{"compound": "Fe5BGe2", "space_group": "I4/mcm", "system": "+2% biaxial strain in the (100) plane", "method": "DFT-PBEsol", "net spin moment [μ_B/atom]": 1.19}
{"compound": "Hf2O3", "space_group": "C2/m, no. 12", "method": "DFT-HSE06", "formation energy per atom [eV atom⁻¹]": -2.85}
{"compound": "Ta2WVTe8", "space_group": "P3m1, no. 156", "system": "+1.6% (0001) biaxial strain", "method": "GAM", "remark": "doubtful", "net spin moment [μ_B/atom]": 0.09}
{"compound": "WPt7", "space_group": "I4/mmm, no. 139", "method": "DFT-HSE06", "computed band gap [eV]": 0.00}
{"compound": "Ni2CoSi", "space_group": "F-43m, no. 216", "method": "DFT-r2SCAN", "formation energy per atom [eV atom⁻¹]": -0.24}
{"compound": "WMo3S7Se", "space_group": "P3m1", "method": "HSE06+D3(BJ)", "computed band gap [eV]": 0.98}
{"compound": "Cu2ZnSnS4", "space_group": "Ama2", "system": "+2.4% uniaxial strain along [100]", "method": "DFT-HSE06", "computed band gap [eV]": 0.00}
{"compound": "Ca2SnO4", "space_group": "Pbam, no. 55", "system": "+3% biaxial (100) strain at constant perpendicular cell length", "method": "DFT-HSE06", "computed band gap [eV]": 4.19, "observed": "unstrained Ca2SnO4 (Pbam): band gap 5.05 eV"}
{"compound": "TiVO4", "space_group": "Pmn21", "method": "DFT-HSE06", "net spin moment [μ_B/atom]": 0.17}
{"compound": "WGe2", "space_group": "Pnma, no. 62", "method": "DFT-r2SCAN", "lattice parameter a [angstrom]": 6.379, "b-axis length [angstrom]": 3.467, "length of lattice vector c [angstrom]": 8.539, "calculated density [g/cm^3]": 11.57, "mean distance to the closest neighbouring atom [angstrom]": 2.590, "observed": "a = 6.399, b = 3.445, c = 8.544 Å (ICSD cell quoted in a database entry, on the paper's own axes); WGe2 (MoSi2 type, I4/mmm): density 12.1 g/cm³ (X-ray density, Ge-rich limit of homogeneity range, X-ray powder diffraction)"}
{"compound": "TaTi3V6W2", "space_group": "R-3m, no. 166", "system": "38% unlike-species pairs, R-3m ordering", "method": "DFT-HSE06", "computed band gap [eV]": 0.00}
{"compound": "Y2Ga4AlInN8", "space_group": "Amm2, no. 38", "method": "r²SCAN50", "computed minimum direct energy gap [eV]": 5.380, "median optical excitation energy [eV]": 10.43}